Calculated properties

[rVV10] C6 Fe1 P6 Sn2 in P-31m: harmonic mean of the directional hole effective masses = 0.878 mₑ, polycrystalline shear modulus in the Voigt-Reuss-Hill approximation = 9.08 GPa, polycrystalline Young's modulus (Hill) = 24.43 GPa, Poisson's ratio (Hill) = 0.345, aggregate compressional wave velocity VP = 3.721 km s⁻¹
[GGA-PBEsol] La2 Li1 O6 Ru1 in P2₁/c, +2.4% biaxial strain parallel to (001): atomic volume = 12.4 Å^3/atom; vs experimental value: unstrained La2 Li1 O6 Ru1 (P21/c): volume = 12.20 Å³/atom (diffraction)
[r²SCAN] B4 Cr1 Mo1 Nb4 in P4/m, fixed Nb₄CrCuB₄ cell: density of states within about 0.2 eV of the Fermi energy = 0.317 states/eV per atom, polycrystalline shear modulus in the Voigt-Reuss-Hill approximation = 214.7 GPa, polycrystalline Young's modulus (Hill) = 523.0 GPa, elastic modulus C11 = 623.4 GPa, elastic modulus C12 = 145.7 GPa, elastic modulus C13 = 179.5 GPa
[GGA-PBEsol] Cu1 Pt3 Si6 in R-3m: density of states within about 0.2 eV of the Fermi energy = 0.217 states/eV per atom
[GGA-PBEsol] Ru3Ge in Pm-3m: magnetic moment per atom = 0.14 μ_B/atom
[PET-OMAD-S (machine-learned potential)] Ca4NiSe6 in R-3c: atomic volume = 23.0 Å^3/atom
[PET-MAD-S 1.6+D3(BJ) (machine-learned potential)] C2 Hg1 N2 Se2 in P2₁/c: atomic volume = 21.3 Å^3/atom
[HSE06] Ge4 Pd3 Sr2 Zn1 in P-4m2, +0.5% [001] uniaxial strain: atomic volume = 19.9 Å^3/atom
[GLLB-SC] Ag1 Au1 Cl4 in C2/m, +1.5% [001] uniaxial strain: computed bandgap = 1.71 eV
[HSE06] S1 Tl2 in P-3m1: computed Eg^dir = 0.862 eV; vs experimental value: S1 Tl2 (R-3): band gap = 1.0 eV (approximate)
[r²SCAN] Br3 Pu1 in P6₃/m: largest single-site spin moment (m_max) = 5.042 μB
[rVV10] Pb1 Se8 Sn5 in C2/m: atomic volume = 28.1 Å^3/atom